Simulation summary

Q: What does BEEF-vdW give for Ag3TlTiS4 (P-43m)?
A: The formation energy is -0.6 eV atom⁻¹.

Task: estimate the DFT-HSE06 result for tetragonal Mn2Ti2CSi2 (I4/mmm) (remark: doubtful).
Answer: formation energy -0.3 eV atom⁻¹

Q: What does DFT-HSE06 give for orthorhombic Tl2PdF3I (Amm2)?
A: The formation energy is -1.4 eV atom⁻¹.

Q: What does DFT (LDA) give for tetragonal intermetallic ZrPd4Au4 (I4/mmm) (remark: doubtful: it includes the strain energy of another functional's geometry)?
A: The formation energy is -0.4 eV atom⁻¹.

Q: What does DFT-HSE06 give for hexagonal intermetallic Ti5Ta (P-62m)?
A: The formation energy is 0.1 eV atom⁻¹.

Q: What does optPBE-vdW give for Al5N2Sb3 (Cm) (remark: doubtful: it includes the strain energy of another functional's geometry)?
A: The formation energy is -0.4 eV atom⁻¹.

Task: estimate the MACE-MPA-0 (machine-learned potential) result for tetragonal Sr2MgBN3 (P4/mmm).
Answer: formation energy -0.8 eV atom⁻¹

Task: estimate the r2SCAN+rVV10 result for rhombohedral MgAl2SiO6 (R-3).
Answer: formation energy -3.1 eV atom⁻¹

Q: What does WC give for PbBi2O6 (P-31m) (remark: doubtful: it includes the strain energy of another functional's geometry)?
A: The formation energy is -0.8 eV atom⁻¹.

Q: What does rev-vdW-DF2 give for Sc3Pd2Ga4 (P-6)?
A: The formation energy is -0.8 eV atom⁻¹.

Q: What does PET-OMat-S (machine-learned potential) give for tetragonal intermetallic Ti2CoAl5 (P4/mmm)?
A: The formation energy is -0.4 eV atom⁻¹.

Task: estimate the DFT-HSE06 result for B5PN2Sb2 (I-4m2) (remark: doubtful: it includes the strain energy of another functional's geometry).
Answer: formation energy 0.4 eV atom⁻¹

Task: estimate the vdW-DF2 result for NiAu2CuIn2 (P3m1) (remark: doubtful: it includes the strain energy of another functional's geometry).
Answer: formation energy 0.3 eV atom⁻¹

Q: What does PET-OMat-S+D3(BJ) (machine-learned potential) give for monoclinic beryllium copper gallium selenide BeCuGaSe3 (Cc)?
A: The formation energy is -0.5 eV atom⁻¹.

Task: estimate the mBEEF result for cubic palladium magnesium boride Pd6Mg2B (Fm-3m).
Answer: formation energy -0.7 eV atom⁻¹

Task: estimate the DFT-r2SCAN result for orthorhombic ZnHg2S2Se (Cmc21).
Answer: formation energy -0.4 eV atom⁻¹

Task: estimate the DFT-PBEsol result for CoAu2Cu3Sn6 (P3m1).
Answer: formation energy -0.1 eV atom⁻¹

Task: estimate the DFT-PBEsol result for orthorhombic intermetallic FeMn2PtNi4 (Pmmm) (remark: not the ground state; doubtful: it relaxed to a cell whose proportions differ from the given one's by over 8%).
Answer: formation energy -0.1 eV atom⁻¹

Task: estimate the DFT-PBEsol result for tetragonal lutetium molybdenum oxide LuMoO4 (I41/amd).
Answer: formation energy -2.5 eV atom⁻¹

Q: What does DFT-PBEsol give for ScNi2Ga (Cmcm)?
A: The formation energy is -0.5 eV atom⁻¹.

Q: What does RPA@PBEsol give for CaRh5 (P6/mmm) (remark: doubtful: it includes the strain energy of another functional's geometry)?
A: The formation energy is 0.0 eV atom⁻¹.

Q: What does r2SCAN+rVV10 give for rhombohedral HfSTe (R-3m) (remark: doubtful: it includes the strain energy of another functional's geometry)?
A: The formation energy is -1.4 eV atom⁻¹.

Q: What does DFT-r2SCAN give for antifluorite Be2C?
A: The formation energy is -0.3 eV atom⁻¹.
When it is measured, the formation enthalpy is -117.2 kJ/mol (298 K).

Q: What does r2SCAN-L give for TiPt2Se3Te3 (P31m) (remark: doubtful: it includes the strain energy of another functional's geometry)?
A: The formation energy is -0.5 eV atom⁻¹.

Q: What does DFT-PBEsol give for Y2MnNi4Sb3 (P-4m2)?
A: The formation energy is -0.6 eV atom⁻¹.

Task: estimate the DFT (LDA) result for tetragonal intermetallic Be12Ta (I4/mmm) (remark: doubtful: it includes the strain energy of another functional's geometry).
Answer: formation energy -0.1 eV atom⁻¹

Q: What does DFT (LDA) give for Hf2TaS2Se4 (Cm) (remark: doubtful: it includes the strain energy of another functional's geometry)?
A: The formation energy is -1.3 eV atom⁻¹.

Q: What does DFT-r2SCAN give for Mg6Pd4ZnCdSi4 (Cm)?
A: The formation energy is -0.4 eV atom⁻¹.

Q: What does DFT-PBEsol give for orthorhombic scandium silver titanium selenide ScAgTiSe4 (Imma)?
A: The formation energy is -1.1 eV atom⁻¹.

Q: What does MS-PBEl give for hexagonal strontium gallium silicide Sr5Ga5Si (P-6m2) (remark: doubtful: it includes the strain energy of another functional's geometry)?
A: The formation energy is -0.4 eV atom⁻¹.

Task: estimate the MACE-MPA-0 (machine-learned potential) result for tetragonal tin germanide SnGe9 (I-4m2).
Answer: formation energy 0.0 eV atom⁻¹

Task: estimate the DFT (LDA) result for RbN3 (R-3m).
Answer: formation energy -0.4 eV atom⁻¹
Experimentally, RbN3 (I4/mcm) has a formation enthalpy of -3.766 kJ/mol (298.15 K, National Bureau of Standards evaluation of thermochemical measurements).